[r2SCAN] NiZn2 in Cmcm: Drude plasma energy ħΩ_p = 6.11 eV, rms electron group velocity at EF = 7.73 ×10⁵ m/s, ρ0λ product = 10.4 ×10⁻¹⁶ Ω m², lowest Drude plasma frequency = 5.42 eV, highest plasma frequency ωp in any direction = 6.98 eV, best-axis ρλ = 7.98 ×10⁻¹⁶ Ω m²
[r2SCAN] BaIn2Sn2Sr in P6_3/mmc (remark: metallic, and in good metals electrons carry most of the heat): Pugh ratio (K/G) = 1.58, longitudinal sound velocity vL = 3.37 km s⁻¹, S-wave velocity VS = 1.97 km s⁻¹, average speed of sound = 2.19 km s⁻¹, ΘD = 202 K, κL,min = 0.39 W/(m K)
[r2SCAN] Cu4Mg3P4 in Immm: principal component of the electric field gradient at the copper site = 0.89 ×10²¹ V/m², electric field gradient asymmetry η at the copper nucleus = 0.93, magnitude of CQ(Cu) = 4.76 MHz, maximum copper nuclear quadrupole resonance (NQR) frequency = 2.70 MHz
[r2SCAN+U] Hg2I6RbU in R-3: mean Bader effective charge QB of Rb = 0.85 e, mean Bader effective charge QB of Hg = 0.00 e, mean Bader effective charge QB of U = 2.01 e, mean Bader effective charge QB of I = -0.48 e
[r2SCAN] AgHg3SbO6 in R-3c: bulk modulus B = 51.0 GPa
[r2SCAN shifted to the HSE06 gap] La3Mg2O14Sb3 in R-3m: ordinary index no at 589 nm (E ⊥ c) = 1.95, refractive index along the c axis at 589 nm = 1.96
[r2SCAN] CaCoY3 in C2/m: net magnetic moment μ = 0.00 μ_B/atom
[r2SCAN+rVV10] AgP15 in P-1: principal component of the electric field gradient at the silver site = -7.42 ×10²¹ V/m², electric field gradient asymmetry η at the silver nucleus = 0.55
[r2SCAN] AlF4K in P2_1/m: cell volume per atom = 13.6 Å³/atom [measured: volume = 13.58 Å³/atom (diffraction)]
[r2SCAN] IrNi2S4 in Imma: net magnetic moment μ = 0.07 μ_B/atom
[r2SCAN+rVV10] Br8La6Te in R-3: 400–700 nm absorption cross section per volume of a sphere in water in the small-particle limit = 40 μm²/μm³, 700–1350 nm absorption cross section per volume of a sphere in water in the small-particle limit = 15 μm²/μm³
[r2SCAN+rVV10] CuC10N2H8I2Cl2 in P-1: number of 2p electrons per nitrogen atom in filled states = 3.4, VBM-referenced center of mass of the occupied N 2p partial DOS = -5.14 eV, number of 1s electrons per hydrogen atom in filled states = 0.7, VBM-referenced center of mass of the occupied H 1s partial DOS = -6.39 eV, number of 3d electrons per copper atom in filled states = 9.3, VBM-referenced center of mass of the occupied Cu 3d partial DOS = -2.20 eV